Simulation summary

PBEsol gives Pb2ZrTiO6 (Pmm2) a lattice constant a of 4.012 Å, a lattice constant b of 7.941 Å, a lattice constant c of 4.264 Å, a density of 7.940 g/cm³ and a mean distance to the nearest neighbour of 2.036 Å.
PBEsol+D3(BJ) gives cubic ZnSe a volume of 21.7 Å³ per atom. When it is measured, the volume is 22.76 Å³/atom (diffraction).
r2SCAN predicts that BeZn2SSe2 (P3m1) (remark: without LO-TO splitting) has a highest zone-center phonon of 533 cm⁻¹.
SevenNet-l3i5 (machine-learned potential) gives NbAsO5 (No. 9) a bulk modulus of 45 GPa.
PBEsol predicts that Ba2HfPbO6 (No. 87) has a formation energy of -2.61 eV per atom.
PBEsol gives ordered MnS0.5Se0.5 (No. 21) (strained +2.25% in shear between [001] and [100]) a magnetic moment of 0.00 μB per atom.
PBEsol gives ordered AlSb0.25As0.75 (No. 215) a hole mass (harmonic mean over directions) of 0.199 m_e, a shear modulus (Hill average) of 36.11 GPa, a Young's modulus (Hill average) of 91.79 GPa, an elastic constant C11 of 99.82 GPa and an elastic constant C12 of 50.26 GPa.
PBEsol predicts that a nanosheet of MoW3Se6Te2 (+2% in-plane uniaxial strain perpendicular to the shortest lattice vector, other dimensions fixed) has a calculated smallest direct gap of 1.343 eV.
PET-OMAD-S (machine-learned potential) predicts that In2Al2Sb3As (R3m) has a formation energy of -0.13 eV per atom.
PBEsol predicts that a sheet of Zr2WTiSe8 has a lattice constant a of 6.119 Å, a lattice constant b of 7.077 Å, a mean distance to the nearest neighbour of 2.572 Å and a height between the outermost atoms of 3.309 Å.
PBE gives In2AsP (P-4m2) a volume of 28.0 Å³ per atom.
GW (G0W0 from PBE) gives CdI2-type SnSe2 a calculated smallest direct gap of 1.333 eV. In the lab, SnSe2 (P-3m1) shows a smallest direct gap of 1.97 eV (CdI2 type, single crystal, 77 K, allowed direct transitions, optical absorption edge).
PBE predicts that orthorhombic NiGe (No. 62) has a formation energy of -0.31 eV per atom.
LDA gives LaSb2As3 (No. 187) (remark: doubtful) a density of states within about 0.2 eV of the Fermi level of 0.343 states/eV per atom.
PBE predicts that Rb2NaBiCl6 (P4/mmm) has a hole mass (harmonic mean over directions) of 2.205 m_e.
PBE+D3(BJ) gives Ti3ReS5Se3 (No. 156) (constrained to the Mo3ReS5Se3 lattice) a magnetic moment of 0.04 μB per atom.